Simulation summary

We ran DFT-PBEsol on tungsten digermanide in I4/mmm and found that its atomic volume is 15 Å³ per atom. When HfZr2TiSi4 in Pm ((001) biaxial strain, ε = -3%) is calculated with DFT (r2SCAN), the atomic volume is 16 Å³ per atom. We ran DFT (LDA) on WSTe in R3m and found that its atomic volume is 20 Å³ per atom. When ordered Ga0.5Al1.5O3 in R-3 (12% unlike-species pairs, R-3 ordering) is calculated with DFT-PBEsol, the atomic volume is 9 Å³ per atom. When InAl2As3 in Imm2 is calculated with DFT (r2SCAN), the atomic volume is 25 Å³ per atom. When Ta2W3 in Fmmm is calculated with DFT-PBEsol, the atomic volume is 16 Å³ per atom. We ran DFT-PBE on Ba2H6CoO6 in P21/c (+2.4% biaxial strain in the (010) plane) and found that its atomic volume is 11 Å³ per atom. As measured, unstrained Ba2H6CoO6 (P21/c) has a volume of 10.73 Å³/atom (298 K, diffraction). We ran PBE+D3(BJ) on disilicon dinitride oxide in Cmc2_1 ((100) biaxial strain, ε = +1%) and found that its atomic volume is 12 Å³ per atom. Experimentally, unstrained Si2N2O (Cmc21) has a volume of 11.82 Å³/atom (diffraction). We ran rev-vdW-DF2 on vanadium(III) oxychloride in Pmmn ((001) biaxial strain, ε = -1.6%) and found that its atomic volume is 16 Å³ per atom. Experiment gives unstrained VOCl (Pmmn) a volume of 16.44 Å³/atom (diffraction). When BaSrPt2O6 in P-6m2 (at a pressure of 7.5 GPa) is calculated with MACE-MPA-0+D3(BJ) (machine-learned potential), the atomic volume is 14 Å³ per atom. When SnCSi6 in R3m is calculated with PET-MAD-S 1.6 (machine-learned potential), the atomic volume is 19 Å³ per atom. When Ti4CN2 in I4/mmm is calculated with DFT-PBE, the atomic volume is 11 Å³ per atom. We ran DFT-PBE on Ta2Nb4CN2 in C2 (+0.5% uniaxial strain along [001]) and found that its atomic volume is 14 Å³ per atom. We ran DFT-PBE on InAlO3 in Imma ((010) biaxial strain, ε = -2%) and found that its atomic volume is 10 Å³ per atom. When GeSi2O6 in C222 is calculated with DFT (r2SCAN), the atomic volume is 14 Å³ per atom. When β-FeB in Pnma (+1.5% uniaxial strain along [010]) is calculated with DFT-PBE, the atomic volume is 8 Å³ per atom. Experimentally, unstrained FeB (Pnma) has a volume of 8.23 Å³/atom (300 K, diffraction). When ordered MgS0.875Se0.125 in P3m1 (-0.5% axial strain in the [1-100] direction) is calculated with SevenNet-l3i5 (machine-learned potential), the atomic volume is 24 Å³ per atom. We ran DFT-PBE on zirconium nitride in P6_3/mmc ((0001) biaxial strain, ε = -0.5%) and found that its atomic volume is 12 Å³ per atom. When unstrained ZrN (Fm-3m) is measured, the volume is 11.99 Å³/atom (diffraction). When Al4PN3 in P-43m is calculated with r²SCAN+SOC, the atomic volume is 13 Å³ per atom. We ran DFT-PBE on Sm3Ni7As2P2 in C2/m and found that its atomic volume is 15 Å³ per atom. When NiHg4 in Im-3m (at a pressure of 3 GPa) is calculated with DFT-PBEsol, the atomic volume is 21 Å³ per atom. We ran DFT-PBE on In6NSb5 in P-4m2 and found that its atomic volume is 32 Å³ per atom. We ran DFT (LDA) on Pb2NbSnO6 in P4/mmm and found that its atomic volume is 13 Å³ per atom. When Pd2In3 in P-3m1 is calculated with DFT-PBE, the atomic volume is 21 Å³ per atom.